Simulation summary

According to DFT-PBEsol, KHO (Cmc21) has a lowest ω_opt(Γ) (< 0 if imaginary) of 74.85 cm-1, a mean clamped-ion dielectric constant of 2.566 and a long-wavelength refractive index n_∞ averaged over polarisation directions of 1.602. Measurements on KHO (P21/m) find a refractive index of 1.486 (at 589 nm, least principal value).
According to DFT (LDA), La2Br4ICl (Amm2) (remark: doubtful: it relaxed to a cell whose proportions differ from the given one's by over 8%) has a V/N of 29.2 Å^3/atom.
According to DFT-r2SCAN, Cs2PoI6 (I4/m) has a V/N of 48.0 Å^3/atom. Experimentally, Cs2PoI6 (Fm-3m) has a volume of 45.52 Å³/atom (diffraction).
At the DD-PBE0 level, Fr6Te2SeS (P3) shows a calculated E_g of 2.87 eV.